Relaxed structures from a DFT study of Si on Te's site in ZnTe (F-43m)

They can include metastable forms, forms that only their symmetry keeps from distorting, and reference structures, such as a clean host or a free molecule. Many lattices were held, and may come from another functional.

A supercell with the defect (1 Si, 31 Te and 32 Zn atoms, charge -2), relaxed in r2SCAN:
64
Lattice="0 12.228 0 -12.228 0 0 0 0 12.228" pbc="T T T"
Zn -6.146 0 0
Zn -6.127 6.1 0.022
Zn 0 6.082 -0.001
Zn -9.168 9.201 0
Zn -3.045 9.182 0.021
Zn -12.036 0.174 0.192
Zn -9.361 2.868 0.191
Si -10.702 1.525 1.533
Te -4.587 1.53 1.528
Te -7.661 4.568 1.506
Te -1.513 4.568 1.549
Te -10.699 7.641 1.529
Te -4.587 7.642 1.529
Te -1.514 10.714 1.508
Te -7.662 10.719 1.553
Zn -9.36 0.19 2.882
Zn -12.052 2.864 2.87
Zn -3.044 6.101 3.034
Zn -6.131 9.184 3.036
Zn -3.03 -0.001 3.057
Zn -6.145 3.061 3.057
Zn -9.172 6.082 3.06
Zn -0.001 9.199 3.057
Te -7.657 1.508 4.571
Te -1.515 1.547 4.571
Te -10.724 4.565 4.567
Te -4.583 4.584 4.584
Te -7.646 7.644 4.585
Te -1.527 7.638 4.583
Te -10.679 10.714 4.57
Te -4.59 10.701 4.583
Zn -6.127 0.02 6.103
Zn -3.045 3.035 6.101
Zn -9.17 3.058 6.084
Zn -12.207 6.098 6.099
Zn -6.118 6.109 6.11
Zn -9.195 9.183 6.102
Zn -3.051 9.177 6.108
Zn 0 12.226 6.084
Te -10.698 1.527 7.642
Te -4.586 1.528 7.644
Te -7.645 4.583 7.646
Te -1.526 4.581 7.64
Te -10.7 7.639 7.643
Te -4.584 7.643 7.643
Te -7.645 10.7 7.64
Te -1.527 10.701 7.646
Zn -3.043 0.023 9.186
Zn -6.129 3.034 9.186
Zn -0.001 3.054 9.202
Zn -9.192 6.099 9.187
Zn -3.052 6.108 9.176
Zn -12.207 9.182 9.183
Zn -6.118 9.176 9.177
Zn -9.169 12.225 9.202
Te -7.662 1.55 10.718
Te -1.508 1.503 10.72
Te -10.678 4.566 10.717
Te -4.589 4.583 10.701
Te -7.644 7.639 10.702
Te -1.527 7.644 10.702
Te -10.72 10.712 10.715
Te -4.583 10.702 10.703
Zn -3.027 3.057 12.224

A supercell with the defect (1 Si, 107 Te and 108 Zn atoms, charge -2), relaxed in r2SCAN:
216
Lattice="0 18.342 0 -18.342 0 0 0 0 18.342" pbc="T T T"
Zn -6.099 0.009 0.009
Zn -9.187 3.048 0.009
Zn -12.247 6.095 0.029
Zn -6.112 6.11 -0.001
Zn -15.294 9.155 0.009
Zn -9.173 9.169 0.003
Zn -3.053 9.168 -0.001
Zn -18.333 12.243 0.009
Zn -12.232 12.23 -0.001
Zn -6.113 12.229 0.003
Zn -9.174 15.289 -0.001
Zn -3.038 15.304 0.029
Zn -18.154 0.187 0.188
Zn -15.473 2.869 0.188
Si -16.813 1.529 1.528
Te -10.72 1.529 1.528
Te -4.565 1.529 1.528
Te -13.774 4.568 1.506
Te -7.642 4.583 1.528
Te -16.813 7.622 1.528
Te -10.696 7.646 1.529
Te -4.589 7.646 1.527
Te -13.759 10.7 1.528
Te -7.642 10.7 1.528
Te -1.525 10.7 1.528
Te -16.813 13.777 1.528
Te -10.696 13.753 1.527
Te -4.588 13.753 1.529
Te -7.642 16.817 1.528
Te -1.51 16.832 1.506
Te -1.511 4.568 1.551
Te -13.775 16.832 1.551
Zn -15.473 0.188 2.87
Zn -18.155 2.869 2.869
Zn -9.187 0.009 3.048
Zn -6.099 3.048 3.048
Zn -3.038 6.095 3.029
Zn -18.333 9.155 3.048
Zn -15.294 12.243 3.048
Zn -12.247 15.304 3.029
Zn -12.274 3.063 3.063
Zn -15.279 6.068 3.063
Zn -9.174 6.11 3.059
Zn -12.232 9.168 3.059
Zn -6.113 9.169 3.054
Zn -9.173 12.229 3.054
Zn -3.053 12.23 3.059
Zn -6.112 15.289 3.059
Zn -0.006 15.331 3.063
Zn -3.011 18.336 3.063
Te -13.774 1.506 4.568
Te -7.642 1.529 4.582
Te -1.51 1.551 4.567
Te -16.836 4.567 4.567
Te -10.701 4.584 4.584
Te -4.578 4.583 4.583
Te -13.758 7.641 4.584
Te -7.64 7.642 4.587
Te -1.526 7.635 4.583
Te -16.813 10.7 4.582
Te -10.7 10.702 4.587
Te -4.585 10.698 4.587
Te -13.759 13.764 4.583
Te -7.644 13.757 4.587
Te -1.527 13.758 4.584
Te -16.79 16.832 4.567
Te -10.707 16.816 4.583
Te -4.584 16.815 4.584
Zn -12.247 0.028 6.095
Zn -6.112 -0.002 6.11
Zn -3.038 3.028 6.095
Zn -15.279 3.063 6.068
Zn -9.174 3.058 6.11
Zn -18.313 6.095 6.095
Zn -12.231 6.111 6.111
Zn -6.105 6.104 6.105
Zn -15.284 9.168 6.11
Zn -9.172 9.17 6.112
Zn -3.048 9.162 6.105
Zn -12.238 12.237 6.105
Zn -6.113 12.229 6.112
Zn -0.002 12.23 6.11
Zn -15.314 15.304 6.095
Zn -9.18 15.294 6.105
Zn -3.054 15.288 6.111
Zn -0.006 18.336 6.068
Te -16.813 1.529 7.622
Te -10.696 1.53 7.645
Te -4.588 1.528 7.645
Te -13.758 4.584 7.641
Te -7.64 4.587 7.642
Te -1.526 4.583 7.635
Te -16.812 7.646 7.645
Te -10.698 7.644 7.643
Te -4.583 7.641 7.64
Te -13.755 10.702 7.642
Te -7.642 10.7 7.643
Te -1.53 10.698 7.642
Te -16.814 13.753 7.645
Te -10.701 13.759 7.64
Te -4.586 13.756 7.643
Te -13.759 16.816 7.635
Te -7.644 16.812 7.642
Te -1.527 16.815 7.641
Zn -15.294 0.009 9.156
Zn -9.173 0.003 9.17
Zn -3.053 -0.002 9.169
Zn -18.333 3.048 9.156
Zn -12.232 3.058 9.169
Zn -6.113 3.054 9.17
Zn -15.284 6.11 9.169
Zn -9.172 6.112 9.17
Zn -3.048 6.104 9.162
Zn -18.339 9.169 9.17
Zn -12.23 9.17 9.17
Zn -6.111 9.168 9.168
Zn -15.288 12.229 9.17
Zn -9.174 12.231 9.168
Zn -3.055 12.229 9.17
Zn -12.238 15.294 9.162
Zn -6.113 15.287 9.17
Zn -0.002 15.289 9.169
Te -13.759 1.529 10.699
Te -7.642 1.529 10.699
Te -1.525 1.529 10.699
Te -16.813 4.583 10.699
Te -10.7 4.587 10.701
Te -4.585 4.587 10.697
Te -13.755 7.642 10.701
Te -7.642 7.643 10.699
Te -1.53 7.642 10.697
Te -16.813 10.7 10.699
Te -10.699 10.7 10.699
Te -4.586 10.7 10.699
Te -13.755 13.757 10.697
Te -7.642 13.756 10.699
Te -1.53 13.757 10.701
Te -16.813 16.817 10.699
Te -10.7 16.812 10.697
Te -4.585 16.812 10.701
Zn -18.333 0.009 12.244
Zn -12.232 -0.002 12.231
Zn -6.113 0.003 12.23
Zn -15.294 3.048 12.244
Zn -9.173 3.054 12.23
Zn -3.053 3.058 12.231
Zn -12.238 6.104 12.237
Zn -6.113 6.112 12.229
Zn -0.002 6.11 12.231
Zn -15.288 9.169 12.23
Zn -9.174 9.168 12.231
Zn -3.055 9.17 12.229
Zn -18.339 12.229 12.23
Zn -12.23 12.229 12.229
Zn -6.111 12.231 12.231
Zn -15.284 15.289 12.231
Zn -9.172 15.287 12.229
Zn -3.048 15.294 12.237
Te -16.813 1.529 13.777
Te -10.696 1.528 13.753
Te -4.588 1.53 13.753
Te -13.759 4.583 13.764
Te -7.644 4.587 13.756
Te -1.527 4.584 13.758
Te -16.814 7.646 13.753
Te -10.701 7.641 13.758
Te -4.586 7.644 13.755
Te -13.755 10.698 13.756
Te -7.642 10.7 13.756
Te -1.53 10.702 13.756
Te -16.812 13.753 13.753
Te -10.698 13.756 13.755
Te -4.583 13.759 13.758
Te -13.758 16.815 13.758
Te -7.64 16.812 13.756
Te -1.526 16.816 13.764
Zn -9.174 -0.002 15.289
Zn -3.038 0.028 15.304
Zn -12.247 3.028 15.304
Zn -6.112 3.058 15.289
Zn -0.006 3.063 15.331
Zn -15.314 6.095 15.304
Zn -9.18 6.104 15.295
Zn -3.054 6.111 15.288
Zn -12.238 9.162 15.295
Zn -6.113 9.17 15.287
Zn -0.002 9.168 15.289
Zn -15.284 12.23 15.289
Zn -9.172 12.229 15.287
Zn -3.048 12.237 15.295
Zn -18.314 15.304 15.304
Zn -12.231 15.288 15.288
Zn -6.105 15.294 15.295
Zn -15.279 18.336 15.331
Te -7.642 1.529 16.816
Te -1.51 1.506 16.832
Te -13.774 1.551 16.831
Te -16.791 4.568 16.831
Te -10.707 4.583 16.816
Te -4.584 4.584 16.815
Te -13.759 7.635 16.816
Te -7.644 7.642 16.812
Te -1.527 7.641 16.815
Te -16.813 10.7 16.816
Te -10.7 10.698 16.812
Te -4.585 10.702 16.812
Te -13.758 13.758 16.815
Te -7.64 13.757 16.812
Te -1.526 13.764 16.816
Te -16.836 16.831 16.831
Te -10.701 16.815 16.815
Te -4.578 16.816 16.816
Zn -3.011 3.063 18.336
Zn -0.006 6.068 18.336
Zn -15.279 15.331 18.336
Zn -12.274 18.336 18.336

A supercell with the defect (1 Si, 31 Te and 32 Zn atoms, charge -2), relaxed in HSE06 with r2SCAN's correction to the forces for the k-mesh:
64
Lattice="0 12.2754 0 -12.2754 0 0 0 0 12.2754" pbc="T T T"
Zn -3.041 3.069 0.001
Zn -6.152 6.123 0.023
Zn -0.002 6.106 0
Zn -9.207 9.234 0.001
Zn -3.057 9.218 0.023
Zn -6.169 12.273 0.001
Zn -12.093 0.183 0.185
Zn -9.39 2.885 0.184
Si -10.738 1.537 1.532
Te -4.602 1.536 1.533
Te -7.683 4.592 1.513
Te -10.74 7.673 1.533
Te -4.602 7.673 1.533
Te -1.52 10.756 1.514
Te -1.519 4.591 1.554
Te -7.684 10.756 1.554
Zn -9.392 0.181 2.888
Zn -12.094 2.883 2.888
Zn -3.058 6.123 3.049
Zn -6.152 9.217 3.049
Zn -6.169 3.068 3.072
Zn -9.208 6.106 3.072
Zn -0.004 9.233 3.073
Zn -3.042 12.272 3.072
Te -7.685 1.515 4.588
Te -1.52 1.555 4.589
Te -10.761 4.591 4.588
Te -4.598 4.603 4.6
Te -7.673 7.676 4.6
Te -1.532 7.669 4.601
Te -4.606 10.743 4.601
Te -10.72 10.755 4.589
Zn -6.154 0.019 6.127
Zn -3.058 3.045 6.126
Zn -9.207 3.068 6.11
Zn -12.257 6.123 6.127
Zn -6.145 6.13 6.133
Zn -9.23 9.217 6.127
Zn -3.065 9.21 6.134
Zn -0.004 12.271 6.112
Te -10.74 1.535 7.671
Te -4.602 1.535 7.67
Te -7.672 4.602 7.674
Te -1.532 4.602 7.668
Te -10.74 7.673 7.67
Te -4.602 7.673 7.671
Te -7.673 10.744 7.668
Te -1.532 10.743 7.676
Zn -3.058 0.02 9.221
Zn -6.151 3.046 9.221
Zn -0.003 3.068 9.239
Zn -9.229 6.123 9.221
Zn -3.065 6.13 9.213
Zn -12.255 9.217 9.222
Zn -6.145 9.211 9.214
Zn -9.207 12.272 9.239
Te -4.605 4.603 10.741
Te -7.672 7.67 10.741
Te -1.531 7.677 10.741
Te -4.598 10.744 10.741
Te -1.519 1.515 10.754
Te -7.683 1.556 10.752
Te -10.719 4.592 10.752
Te -10.76 10.756 10.754

A supercell with the defect (1 Si, 31 Te and 32 Zn atoms, charge -2), relaxed in PBEsol with r2SCAN's correction to the forces for the k-mesh:
64
Lattice="0 12.1413 0 -12.1413 0 0 0 0 12.1413" pbc="T T T"
Zn -3.009 3.034 0.002
Zn -0.004 6.038 0.001
Zn -6.086 6.055 0.025
Zn -9.108 9.132 0.003
Zn -3.023 9.118 0.024
Zn -6.103 12.137 0.001
Zn -11.961 0.18 0.176
Zn -9.287 2.854 0.182
Si -10.622 1.519 1.518
Te -4.553 1.519 1.516
Te -7.608 4.533 1.492
Te -1.497 4.535 1.542
Te -10.623 7.588 1.517
Te -4.551 7.59 1.515
Te -7.606 10.643 1.542
Te -1.492 10.649 1.487
Zn -9.283 0.178 2.857
Zn -11.963 2.858 2.857
Zn -6.103 3.033 3.039
Zn -9.108 6.037 3.039
Zn -3.026 6.057 3.018
Zn -6.084 9.115 3.019
Zn -0.001 9.136 3.036
Zn -3.005 12.14 3.036
Te -7.607 1.493 4.533
Te -1.493 1.548 4.528
Te -10.648 4.534 4.533
Te -4.549 4.552 4.549
Te -7.59 7.592 4.549
Te -1.512 7.589 4.547
Te -10.593 10.648 4.528
Te -4.552 10.63 4.547
Zn -9.108 3.033 6.045
Zn -0.002 12.139 6.041
Zn -6.084 0.017 6.061
Zn -3.025 3.012 6.059
Zn -12.124 6.058 6.061
Zn -6.079 6.063 6.068
Zn -9.129 9.116 6.06
Zn -3.031 9.11 6.066
Te -10.623 1.518 7.588
Te -4.552 1.52 7.586
Te -7.59 4.55 7.59
Te -1.514 4.551 7.584
Te -10.621 7.589 7.587
Te -4.551 7.59 7.586
Te -7.59 10.627 7.584
Te -1.512 10.63 7.588
Zn -3.026 0.018 9.119
Zn -6.086 3.011 9.122
Zn -0.004 3.033 9.139
Zn -9.13 6.054 9.121
Zn -3.033 6.062 9.114
Zn -12.123 9.116 9.119
Zn -6.079 9.108 9.114
Zn -9.108 12.137 9.139
Te -7.609 1.544 10.644
Te -1.498 1.493 10.643
Te -10.597 4.532 10.644
Te -4.555 4.551 10.626
Te -7.59 7.585 10.626
Te -1.513 7.592 10.625
Te -10.648 10.643 10.643
Te -4.549 10.628 10.625
